YRe2FeO8 (P2/c, No. 13) was studied in PBE+U, where its maximum atom-resolved spin moment equals 3.710 μB.
Nb3VO8 (C2/m) was studied in SCAN (remark: doubtful: it includes the strain energy of another functional's geometry), where its formation energy per atom equals -2.87 eV per atom.
Ho2Sc2Co7Si2 (Pbam, No. 55) was studied in PBE, where its unit cell dimension a equals 6.671 Å, its b-axis lattice constant equals 14.07 Å and its c equals 4.081 Å.
Within HSE06@PBE, a two-dimensional crystal of Sn3Se5S is found to have a calculated smallest direct gap of 1.908 eV.
WMo3S8 (P-6m2) was studied in PET-OMat-S+D3(BJ) (machine-learned potential), where its V/N equals 17.5 A^3/atom.
SnSb (P6/mmm, No. 191) was studied in PBEsol, where its minimum optical phonon frequency ω_min at the Γ point (imaginary modes negative) equals 18.03 cm^-1.
Within MACE-MPA-0 (machine-learned potential), Li4SrP2 (R-3m) is found to have a formation energy per atom of -0.84 eV per atom.
Within r2SCAN+D4, Mg3SeTe2 (P3m1) (+1% biaxial strain in the (0001) plane) is found to have a V/N of 31.1 A^3/atom.
Within PBEsol, NaPF6 (Fm-3m, No. 225) (remark: doubtful) is found to have a hole effective mass (harmonic mean over directions) of 6.356 m0.
Within PET-MAD-S 1.6 (machine-learned potential), zinc-blende ZnS (F-43m) is found to have an energy relative to the R3m phase of -0.80 meV atom⁻¹.
Within LDA, In3AlN4 (Pm) is found to have an average electron effective mass of 0.07 m0.
InGaPSb (P3m1, No. 156) was studied in PBE, where its electronic density of states near the Fermi level (within about 0.2 eV) equals 0.168 states/eV per atom and its mean Fermi velocity ⟨v_F⟩ equals 3.424 10⁵ m/s.
Within LDA, MnFePtPd (Cmmm, No. 65) is found to have a net magnetization of 1.77 μ_B/atom.
Within PET-OMAD-S (machine-learned potential), wurtzite InSb ((0001) plane strained biaxially by -2%) (remark: without LO-TO splitting) is found to have an ω_max(Γ) of 180 cm^-1. Experiment gives unstrained InSb (F-43m) a highest zone-centre phonon of 179.5 cm⁻¹ (300 K, THz-TDS and far-FTIR reflectivity).
Within SevenNet-0+D3(BJ) (machine-learned potential), YScInN3 (Cmcm, No. 63) is found to have a formation energy per atom of -1.28 eV per atom.
Within optB86b-vdW, CsBa2PI2 (P-6m2, No. 187) (+2.25% [0001]/[11-20] shear strain) is found to have an average electron effective mass of 0.40 m0.
In2AlSb3 (I-4m2) (+0.5% biaxial strain in the (001) plane) was studied in PET-OMat-S (machine-learned potential), where its minimum optical phonon frequency ω_min at the Γ point (imaginary modes negative) equals 38.07 cm^-1.
Within PBE, PbSnSTe (R3m, No. 160) ((0001) plane strained biaxially by +2.4%) is found to have a V/N of 31.0 A^3/atom.
Within PBE, GeSi9 (R3m, No. 160) ((0001) plane strained biaxially by -1.5%) is found to have a V/N of 20.2 A^3/atom.
Ba3ZrTi2O9 (Pmm2, No. 25) (at a pressure of 6 GPa) was studied in rigid-ion Morse (force field) (remark: doubtful), where its V/N equals 13.1 A^3/atom.
Within optB88-vdW, Ti4S2Se3Te3 (P3m1, No. 156) (with the lattice vectors of Mo4S2Se3Te3) is found to have an electronic density of states near the Fermi level (within about 0.4 eV) of 0.736 states/eV per atom.
Within HSEsol, a two-dimensional crystal of BiSbSeTe2 (strained +2% along both in-plane axes) is found to have a calculated E_g of 0.90 eV.
CuAu-I-type Ga2SbAs was studied in SevenNet-l3i5 (machine-learned potential), where its isotropic shear modulus μ (Hill approximation) equals 23.36 GPa, its E_Hill equals 60.38 GPa, its c11 equals 82.66 GPa, its c12 equals 26.62 GPa, its c13 equals 36.39 GPa and its c33 equals 71.85 GPa.
Within revTPSS, WMoN2 (Pmm2, No. 25) (remark: doubtful: the average over energy may be far from the value at the Fermi level itself, and can even change the other way) is found to have an electronic density of states near the Fermi level (within about 0.2 eV) of 0.523 states/eV per atom.
rock-salt HfN (Fm-3m, No. 225) was studied in PBEsol, where its electronic density of states near the Fermi level (within about 0.2 eV) equals 0.300 states/eV per atom, its mean Fermi velocity ⟨v_F⟩ equals 11.01 10⁵ m/s, its isotropic shear modulus μ (Hill approximation) equals 170.6 GPa, its E_Hill equals 428.6 GPa, its c11 equals 654.6 GPa and its c12 equals 111.8 GPa. As measured, HfN (Fm-3m) has a shear modulus of 202 GPa (cubic), a Young's modulus of 530 GPa (fcc), a C11 of 679 GPa (rock salt) and a C12 of 119 GPa (rock salt).
Within HSE06@PBE, InGa3Al2N6 (P-4m2, No. 115) (under biaxial strain of -2.25% in the (110) plane, other dimensions fixed) is found to have a calculated E_g of 2.73 eV.
AgRu3 (Pm-3m, No. 221) was studied in PET-OMat-S (machine-learned potential), where its longitudinal sound velocity v_l (polycrystalline) equals 5.592 km s⁻¹, its shear sound speed (polycrystalline) equals 2.911 km s⁻¹ and its θ_D from elastic constants equals 396.6 K.
B2NP (Cm, No. 8) was studied in PBE+D3(BJ), where its V/N equals 9.6 A^3/atom.
Within LDA, NaKTaNbO6 (R3, No. 146) is found to have an isotropic shear modulus μ (Hill approximation) of 71.99 GPa, an E_Hill of 184.2 GPa, a c11 of 246.5 GPa, a c12 of 80.75 GPa and a c13 of 85.49 GPa.
Within PBE, CoMoSi4 (Cmme, No. 67) is found to have an electronic density of states near the Fermi level (within about 0.4 eV) of 0.473 states/eV per atom.
Mg2CrMoO8 (Amm2) was studied in PBE, where its calculated E_g equals 2.63 eV.
Within PBEsol, Pt2GeSi (Pmc2_1, No. 26) (under biaxial strain of +2% in the (001) plane, other dimensions fixed) is found to have an average nearest-neighbour interatomic distance of 2.449 Å, a shortest Si nearest-neighbour distance of 2.402 Å and a longest Si bond length in the first coordination shell of 3.010 Å.